Calculated properties

Formula, Space group, System, lab value, Theory, Mean atomic volume [Å^3/atom]
InBP2, No. 160, (0001)-plane biaxial strain: +1.2%, -, PBE, 18.9
BAlAsSb, No. 6, -, -, SevenNet-0 (machine-learned potential), 20.6
cesium gold indium chloride (Cs2AuInCl6), No. 31, -, -, PBE, 33.5
trigonal Te, P3121, -2% biaxial strain in the (0001) plane, unstrained Te (P3121): volume = 33.94 Å³/atom (diffraction), PET-MAD-S 1.6+D3(BJ) (machine-learned potential), 34.2
diiron trioxide, No. 167, (10-10)-plane biaxial strain: +0.5%, "unstrained Fe2O3 (C2/c): volume = 10.07 Å³/atom (293 K, diffraction)", MACE-MPA-0 (machine-learned potential), 11.0
C15 NbCr2, No. 227, (111)-plane biaxial strain: +1%, unstrained NbCr2 (Fd-3m): volume = 14.13 Å³/atom (diffraction), PBEsol, 13.7
tetrachlorostannane, No. 13, -, -, PET-MAD-S 1.6+D3(BJ) (machine-learned potential), 26.6
ordered InTe0.5Se0.5, No. 123, -, -, PET-MAD-S 1.6 (machine-learned potential), 26.0
Ge6SSe2Te3, No. 5, (001)-plane biaxial strain: -1%, -, PBE, 25.1
potassium yttrium tetrafluoride, No. 166, uniaxial strain ∥ [11-20]: -3.6%, "unstrained KYF4 (P32): volume = 16.39 Å³/atom (293 K, diffraction)", PBEsol, 15.5
Bi6TeSe5, No. 156, -, -, PET-OMat-S+D3(BJ) (machine-learned potential), 30.0
Pb2ZnS2Te, No. 107, under an applied pressure of 6 GPa, -, LDA, 24.3